MACE-MPA-0 (machine-learned potential) run on CoNi3SiGe3 (Pm) finished: bulk modulus B_0 = 143 GPa
PBE run on cubic NiSi2 (nickel disilicide) (Fm-3m) finished: bulk modulus B_0 = 141 GPa
PET-MAD-S 1.6+D3(BJ) (machine-learned potential) run on hexagonal ordered GaSe0.5S0.5 (P6_3mc) finished: bulk modulus B_0 = 36 GPa
MACE-MPA-0 (machine-learned potential) run on monoclinic MnFe2Pd3Ni6 (Pm) finished: bulk modulus B_0 = 180 GPa
MACE-MPA-0 (machine-learned potential) run on trigonal YScFe2O6 (P-3m1) finished: bulk modulus B_0 = 147 GPa
SevenNet-0 (machine-learned potential) run on rhombohedral Zn2SnGeO6 (R3) finished: bulk modulus B_0 = 146 GPa
PET-MAD-S 1.6 (machine-learned potential) run on hexagonal Sc2Ga (P6_3/mmc) finished: bulk modulus B_0 = 77 GPa
PBEsol run on half-Heusler TaFeSb (F-43m) finished: bulk modulus B_0 = 193 GPa
r2SCAN run on L12 Pt3Ga (Pm-3m) finished: bulk modulus B_0 = 240 GPa
MACE-MPA-0 (machine-learned potential) run on orthorhombic PtPdGeSi (Pmn2_1) finished: bulk modulus B_0 = 143 GPa
r2SCAN run on cubic VMn2Tl (Fm-3m), in the unit cell of VMn2Al (remark: doubtful) finished: bulk modulus B_0 = 182 GPa
PBE run on trigonal ordered Hg0.25Zn0.75Te (P3m1) finished: bulk modulus B_0 = 40 GPa
PET-OMat-S (machine-learned potential) run on rhombohedral Zr2Co2BiSb (R3m) finished: bulk modulus B_0 = 117 GPa
SevenNet-0 (machine-learned potential) run on orthorhombic CuAuSn8 (C222) finished: bulk modulus B_0 = 48 GPa
PET-OMat-S (machine-learned potential) run on Ge3Si7 (I-4m2) finished: bulk modulus B_0 = 77 GPa
rVV10 run on α-SnO (P4/nmm) finished: bulk modulus B_0 = 39 GPa [experiment: bulk modulus = 35 GPa (powder, energy-dispersive X-ray diffraction under pressure)]